Calculated properties

With PET-MAD, harmonic, on a structure that the potential relaxed and DFT didn't, we obtain for SrIr5Ge3 (space group P6_3/m) a lowest optical phonon at Γ (negative if imaginary) by a learned potential of 43 cm⁻¹, a highest phonon at Γ without the LO shift by a learned potential of 273 cm⁻¹, a lowest phonon among the waves that double the cell (negative if imaginary) by a learned potential of 24 cm⁻¹, a most imaginary phonon (negative, or 0 if there is none) by a learned potential of 0 cm⁻¹, a top of the phonon spectrum by a learned potential of 273 cm⁻¹ and a mean phonon frequency by a learned potential of 150 cm⁻¹.
Calculations on Ir2Si3Te3 (space group R-3) with r²SCAN+D4 yield a volume of 21.5 Å³ per atom.
Calculations on AgNbO3 (space group R-3) with DFT (r2SCAN) yield a formation energy of -2.08 eV per atom.
With DFT (r2SCAN), we obtain for C14 W2Co3Si a density of 13.40 g/cm³, an energy above competing phases of 24 meV/atom, a cohesive energy of 5.97 eV/atom and a states at Fermi level of 0.88 per eV per atom.
With r²SCAN+rVV10, we obtain for MnNi2Bi (space group Fm-3m) a volume of 14.7 Å³ per atom.
Calculations on ZrTa2C2 (space group Cm) (nonmagnetic calculation) with DFT (r2SCAN) yield a formation energy of -0.70 eV per atom.
Calculations on TiMoSi2 (space group P2_1) with DFT (r2SCAN) yield a volume of 14.6 Å³ per atom.
Calculations on Sc6SbO12 (space group R-3) with DFT (r2SCAN) yield a density of 4.47 g/cm³, an energy above competing phases of 52 meV/atom, a cohesive energy of 6.48 eV/atom and a states at Fermi level of 0.41 per eV per atom.
Calculations on MnSi2P4 (space group Cm) with DFT (r2SCAN) yield a bulk modulus of 115 GPa.
Calculations on the W2Ga2Al2Si (112) surface (space group C2/m) with DFT (r2SCAN) yield a surface energy of 1.60 J/m².
Calculations on MoReO6 (space group Pn-3) with r²SCAN+U yield a density of 5.98 g/cm³, an energy above competing phases of 29 meV/atom and a states at Fermi level of 0.16 per eV per atom.
Calculations on the (012) surface of LiInI4 (space group P21/c) with r²SCAN+rVV10 yield a surface energy of 0.14 J/m².
Calculations on SrCdAlF7 (space group Pccn) with DFT (r2SCAN) yield a volume of 12.5 Å³ per atom.
With r²SCAN+rVV10, we obtain for Nb3InBi (space group R-3m) a density of 9.28 g/cm³, an energy above competing phases of 177 meV/atom, a cohesive energy of 5.02 eV/atom and a states at Fermi level of 0.81 per eV per atom.
Calculations on Bi2CrSbS6 (space group Pmn2_1) with r²SCAN+rVV10 yield a density of 5.52 g/cm³, an energy above competing phases of 36 meV/atom and a cohesive energy of 3.56 eV/atom.
With HSE06+D3, we obtain for BN (space group R3m) a computed least direct gap of 9.53 eV, a density of 3.58 g/cm³ and an energy above competing phases of 15 meV/atom. Experimentally, BN (hexagonal (layered), P63/mmc) has a smallest direct gap of 6.42 eV (film, 300 K, photocurrent excitation spectroscopy). Experimentally, BN (phase not stated) has a density of 2.25 g/cm³ (ceramic, 0 to 5% porosity).
Calculations on CoWO3(BO3) (space group P-3) with r²SCAN+U yield a computed band gap of 1.95 eV.
With r²SCAN+rVV10, we obtain for Y2MoO7 (space group P2_12_12) a largest atomic moment of 0.58 μB, a magnetisation of 0.00 T and a lead of parallel spins over the best other order of -12 meV per magnetic atom.
With DFT-PBEsol, we obtain for MnFe4Ga (space group Cmmm) a largest atomic moment of 2.42 μB, a magnetisation of 0.59 T and a size of the spin polarisation at Fermi level of 13 %.
Calculations on FeCo3BeB (space group C2) with DFT (r2SCAN) yield a formation energy of -0.19 eV per atom.
Calculations on LiCo2Rh (space group P-3m1) with DFT (r2SCAN) yield a density of 7.58 g/cm³, an energy above competing phases of 119 meV/atom, a cohesive energy of 4.09 eV/atom and a states at Fermi level of 0.69 per eV per atom.
Calculations on YV6W (space group Pmmn) with DFT (r2SCAN) yield a formation energy of 0.05 eV per atom.
With DFT (r2SCAN), we obtain for Ni2Co2SeS7 (space group P1) an energy above competing phases of 23 meV/atom and a states at Fermi level of 0.15 per eV per atom.
Calculations on the Ca21Bi8Br18 (100) surface (space group Fm-3m) with DFT (r2SCAN) yield a surface energy of 0.34 J/m².
With r²SCAN+rVV10, we obtain for RuAu3P3 (space group P-1) a formation energy of -0.23 eV per atom.
Calculations on LuScV2Ge2 (space group I4mm) with DFT (r2SCAN) yield a density of 6.97 g/cm³, an energy above competing phases of 11 meV/atom, a cohesive energy of 4.92 eV/atom and a states at Fermi level of 0.40 per eV per atom.
With DFT (r2SCAN), we obtain for Ca2RuSbO7 (space group Imma) a shear modulus of 95 GPa and a Young's modulus of 237 GPa.
With r²SCAN+rVV10, we obtain for FeInIrS5 (space group P-1) a formation energy of -0.54 eV per atom.
With DD-r²SCANH with spin-orbit coupling, we obtain for Ga3VO7 (space group R3m) an excess of the least direct gap over the band gap by DD-r2SCANH of 0.02 eV.
With DFT (r2SCAN), we obtain for K2SnTe3 (space group Cmce) a formation energy of -0.84 eV per atom.
Calculations on Nb2HgZn2Al2Si2 (space group P-1) with DFT (r2SCAN) yield a magnetic moment of 0.00 μB per atom.
Calculations on LaAu3O6 (space group C2/c) with DFT (r2SCAN) yield a magnetic moment of 0.00 μB per atom.